Simulation summary

At the LAK level, tetragonal ZrAu2 in I4/mmm shows a lattice parameter along the a axis of 3.628 angstrom and a c-axis length of 9.025 angstrom. In the lab, it shows a = 3.544, c = 8.732 Å (MoSi2 type).
According to DD-RSH-CAM, orthorhombic ZrGeTe4 in Cmc2_1 (r2SCAN+rVV10 optimized structure) (remark: without spin–orbit coupling, which may invert its bands) has a calculated electronic band gap of 0.68 eV. As measured, it has a band gap of 0.5 eV (photoresponse onset).